LaSbSc2O6 [R32] (external pressure of 12 GPa) was studied in PBEsol, where its volume equals 12 Å³/atom.
Within PBE, Cs3RbF4 [Cmmm] is found to have a lattice constant a of 8.537 Å, a lattice constant b of 12.07 Å, a lattice constant c of 4.263 Å, a density of 4.237 g/cm³, a mean distance to the nearest neighbour of 2.987 Å and a shortest distance from Rb to its first shell of neighbours of 2.956 Å.
SiGe [I-4m2] was studied in PBEsol, where its lattice constant a equals 4.919 Å, its lattice constant c equals 2.751 Å, its density equals 5.025 g/cm³ and its mean distance to the nearest neighbour equals 2.554 Å.
Within PBE, Cu2TaNbS6 [Pmc2_1] (+1.6% strain along the [010] axis, no transverse cell relaxation) is found to have an electron effective mass of 1.04 m_e.
MgCdZn3S5 [R3m] was studied in PBE, where its density equals 3.736 g/cm³, its mean distance to the nearest neighbour equals 2.387 Å, its lattice constant a equals 3.949 Å, its lattice constant c equals 48.69 Å and its mean distance from the S site to its 4 nearest neighbours equals 2.425 Å.
Within PBE, Ti2AlN3 [P6_3mc] is found to have a density of states within about 0.4 eV of the Fermi level of 0.416 states/eV per atom, a shear modulus (Hill average) of 78.02 GPa, a Young's modulus (Hill average) of 206.0 GPa, an elastic constant C11 of 306.2 GPa, an elastic constant C12 of 143.4 GPa and an elastic constant C13 of 133.2 GPa.
K2PbGeO4 [C2] was studied in PBE0@PBE, where its calculated smallest direct gap equals 5.008 eV.
Within RPBE, Sb [Pm-3m] is found to have a density of states within about 0.2 eV of the Fermi level of 0.512 states/eV per atom and a mean Fermi velocity of 15.42 10⁵ m/s.
ZrO2 [P4_2/nmc] ((001) biaxial strain, ε = -2%) was studied in rigid-ion Morse (force field) (remark: doubtful), where its energy relative to the unstrained cell equals 21.53 meV/atom and its mean in-plane stress, positive in tension equals -16.21 GPa.
Co3Ni4Ge4 [P3m1] was studied in PBEsol, where its volume equals 12 Å³/atom.
Within PBE, hexagonal BaTiO3 [P63/mmc] (+2% uniaxial strain along [1-100], other dimensions held) is found to have a mean distance to the nearest neighbour of 2.163 Å, a shortest distance from Ti to its first shell of neighbours of 1.978 Å and a longest distance from Ti to its first shell of neighbours of 2.034 Å.
Within PBEsol, NbW2Mo3 [C2/m] ((010) biaxial strain, ε = +1.6%) is found to have a density of states within about 0.2 eV of the Fermi level of 0.469 states/eV per atom, an energy relative to the unstrained cell of 10.45 meV/atom and a mean in-plane stress, positive in tension of 6.788 GPa.
Within HSE06@PBE, CdZnS2 [P3m1] is found to have a calculated band gap of 2.4 eV.
Ni3C [Pnma] (+1.2% uniaxial strain along [001]) was studied in r2SCAN, where its lattice constant a equals 4.879 Å, its lattice constant b equals 6.682 Å, its lattice constant c equals 4.485 Å, its density equals 8.545 g/cm³, its mean distance to the nearest neighbour equals 1.925 Å and its shortest distance from Ni to its first shell of neighbours equals 1.909 Å. Measurements on unstrained Ni3C (R-3c) find a density of 7.96 g/cm³ (pycnometer).
Cu2NI [I-4m2] (external pressure of 2 GPa) was studied in LDA, where its volume equals 18 Å³/atom.
NaNbO3 [R3c] was studied in SevenNet-0 (machine-learned potential), where its volume equals 13 Å³/atom. When it is measured, the volume is 11.93 Å³/atom (84 K, diffraction).
RuCo3NiSi10 [Cm] (-2% uniaxial strain along [010]) was studied in r2SCAN, where its longest distance from Ru to its first shell of neighbours equals 2.444 Å and its mean transverse strain equals 0.727 %.
WMoO6 [Pm] ((001) biaxial strain, ε = +1.5%) was studied in revPBE (remark: doubtful), where its hole mass (harmonic mean over directions) equals 1.816 m_e.
Within r2SCAN, In5GaP5Sb [P3m1] is found to have a shear modulus (Hill average) of 30.94 GPa, a Young's modulus (Hill average) of 79.78 GPa, an elastic constant C11 of 105.9 GPa, an elastic constant C12 of 45.86 GPa, an elastic constant C13 of 33.27 GPa and an elastic constant C33 of 132.4 GPa.
Within PBE, Sr6CN2Te [P4/mmm] (remark: doubtful: the gap is so narrow that the bands may be crossed or inverted) is found to have a calculated band gap of 0.1 eV.
Within PBE, Ga2NSb [P3m1] (remark: doubtful) is found to have a density of states at the Fermi level of 0.377 states/eV per atom.
Within PBEsol+D3(BJ)+SOC, Zn2SeTe [P-4m2] (+1% strain applied along the [110] axis) is found to have a calculated smallest direct gap of 0.504 eV. In the lab, unstrained ZnSe0.5Te0.5 (alloy, F-43m) shows a band gap of 2.12 eV.
MgCd3Zn2O6 [Cm] ((001) biaxial strain, ε = -0.8%) was studied in PBE, where its lattice constant a equals 18.23 Å, its lattice constant b equals 3.414 Å, its lattice constant c equals 5.504 Å, its density equals 5.705 g/cm³, its mean distance to the nearest neighbour equals 2.059 Å and its shortest distance from Zn to its first shell of neighbours equals 1.975 Å.
Within LDA, SnZnO2 [P4mm] is found to have a volume of 16 Å³/atom.
Within PBEsol, W6MoN7 [P-6m2] ((11-20) biaxial strain, ε = +3%) is found to have a volume of 10 Å³/atom.
Within r2SCAN, Ta3Nb4VN8 [Cm] ((001) biaxial strain, ε = +2.4%) is found to have a lattice constant a of 16.62 Å, a lattice constant b of 2.999 Å, a lattice constant c of 7.572 Å, a density of 10.18 g/cm³, a mean distance to the nearest neighbour of 2.197 Å and a shortest distance from Ta to its first shell of neighbours of 2.193 Å.
Within HSE03, Cu2InGaO4 [P-3m1] ((10-10) biaxial strain, ε = +2.4%) (remark: doubtful: it includes the strain energy of another functional's geometry) is found to have an energy relative to the unstrained cell of 20.92 meV/atom.
NbSe2 [P6_3/mmc] (external pressure of 1 GPa) was studied in PBE+D3(BJ), where its volume equals 20 Å³/atom. In the lab, NbSe2 (P63/mmc) at ambient pressure shows a volume of 21.44 Å³/atom (diffraction).
Mn5FeSn2 [Amm2] ((010) biaxial strain, ε = -2.4%) was studied in PBE, where its volume equals 13 Å³/atom.
Within LDA, Ga4TeSe3 [P3m1] (-2.25% uniaxial strain along [1-100]) is found to have a calculated smallest direct gap of 0.275 eV.
Within PBEsol, an ultrathin sheet of MgCdCl4 (uniaxial strain ε_yy = -2%, y in-plane and ⊥ shortest lattice vector) is found to have a transverse strain in the plane of 0.638 %.
FePO4 [P6422] was studied in revTPSS (remark: not the ground state), where its largest spin moment on one atom equals 3.995 μB. As measured, FePO4 (Pnma) has an ordered moment of 4.15 μB (for Fe, at 2 K, by neutron diffraction, on a powder).